DFT results

europium aluminium borate in C2 was studied in r²SCAN and HSE06, where its C44 equals 30.2 GPa, its C55 equals 115 GPa, its C66 equals 120 GPa, its C15 equals -36.0 GPa, its C25 equals -54.6 GPa and its C35 equals -35.1 GPa. CaY4Si3O13 in P63 (at T = 300 K) was studied in r²SCAN, where its lattice thermal conductivity κL of an individual 100 nm crystallite along the a axis equals 1.3 W/(m K), its κL ∥ b (within one 100 nm grain) equals 1.3 W/(m K) and its grain-interior phonon thermal conductivity parallel to c at 100 nm grain size equals 1.5 W/(m K). TaVO4 in P21/c was studied in r²SCAN+U (remark: without LO-TO splitting), where its highest-frequency Γ mode without LO–TO splitting equals 876 cm-1. CuInSeS in Cc was studied in r²SCAN with spin–orbit coupling (remark: The undoped crystal's own electrons and holes change the coefficient by 10 μV/K or more up to 10¹⁸ per cm³ at 300 K, up to 10¹⁹ at 600 K and up to 10²⁰ at 900 K, and the second set's often at heavier doping and lower temperature too. Those values, of which some even have their sign reversed, hang on the gap, and on giving electrons and holes the same relaxation time. r2SCAN usually makes a gap too narrow. HSE06 gives these bands a gap of 1.00 eV), where its electrical conductivity divided by relaxation time (undoped, third-best conducting axis, 300 K) equals 0.015 ×10¹⁸ per Ω m s, its electrical conductivity divided by relaxation time (undoped, third-best conducting axis, 600 K) equals 0.40 ×10¹⁸ per Ω m s and its electrical conductivity divided by relaxation time (undoped, third-best conducting axis, 900 K) equals 1.4 ×10¹⁸ per Ω m s. Within r²SCAN+rVV10, CdZnTe2 in P-4m2 (at T = 300 K) is found to have a phononic part of the thermal conductivity for heat flow along the crystallographic a axis of 5.9 W/(m K), a b-axis lattice thermal conductivity of 5.9 W/(m K) and a phonon thermal conductivity parallel to c of 5.1 W/(m K). In experiments on Cd0.5Zn0.5Te (alloy, F-43m), the thermal conductivity is 2.473 W/(m K) (295 K, photopyroelectric diffusivity and effusivity). Within r²SCAN, alpha-hafnium oxyphosphate in C2/m is found to have a spin-orbit-corrected cohesive energy E_coh of 6.53 eV atom⁻¹. Cs2HgO2 in I4/mmm was studied in r²SCAN+rVV10, where its vibrational Helmholtz energy A_vib at 50 K equals 30 meV atom⁻¹, its vibrational Helmholtz energy A_vib at 100 K equals 22 meV atom⁻¹, its vibrational Helmholtz energy A_vib at 200 K equals -7 meV atom⁻¹, its vibrational Helmholtz energy A_vib at 298 K equals -46 meV atom⁻¹, its vibrational Helmholtz energy A_vib at 600 K equals -209 meV atom⁻¹ and its vibrational Helmholtz energy A_vib at 1000 K equals -482 meV atom⁻¹. RbHfF5 in Cmce was studied in r²SCAN, where its dimensionless Fröhlich coupling strength for electrons equals 11.5 and its mean longitudinal optical phonon energy equals 41 meV. Holes in CuBe2GaSe4 in I-42m was studied in r²SCAN with spin–orbit coupling, where its maximum S²σ/τ at room temperature for abs(S) ≥ 100 μV/K equals 12 ×10¹⁰ W/(m K² s). Holes in GaGeSe in R-3m was studied in HSE06 with spin–orbit coupling, where its maximum PF/τ at room temperature equals 6.7 ×10¹⁰ W/(m K² s), its maximum PF/τ at 600 K equals 16 ×10¹⁰ W/(m K² s) and its maximum PF/τ at 900 K equals 31 ×10¹⁰ W/(m K² s). Within r²SCAN, trilead bis(orthophosphate) in C2/c is found to have a dimensionless Fröhlich coupling strength for electrons of 3.43, an e⁻ polaron binding energy of 152 meV, a m*_pol (electron) of 1.6 m0, a Fröhlich α (holes) of 5.26, a hole-polaron binding energy Eb of 239 meV and a mean longitudinal optical phonon energy of 42 meV. Within r²SCAN+U, FeTa2O6 in P42/mnm (at 300 K) is found to have a lattice thermal conductivity κL of an individual 100 nm crystallite along the a axis of 5.0 W/(m K), a κL ∥ b (within one 100 nm grain) of 5.0 W/(m K) and a grain-interior phonon thermal conductivity parallel to c at 100 nm grain size of 3.7 W/(m K). niobium oxydibromide in C2 (at T = 300 K) was studied in r²SCAN+rVV10, where its median speed of the phonons responsible for heat conduction along the hardest heat-flow direction equals 1.2 km/s and its median τ of heat-carrying phonons along the direction of lowest κ equals 38 ps. Pb(SeO3)2 in P21/c was studied in r²SCAN with spin–orbit coupling, where its carrier concentration n = p in the undoped material at 900 K equals 2e+15 cm⁻³. ErSF in P4/nmm (at 300 K) was studied in r²SCAN, where its median MFP of heat-carrying phonons equals 21 nm, its median group velocity of heat-carrying phonons equals 2.7 km/s and its median τph (heat carriers) equals 7.2 ps. SrCa8Sb6 in R-3 was studied in r²SCAN with spin–orbit coupling, where its intrinsic Seebeck coefficient at 900 K equals 105 uV/K.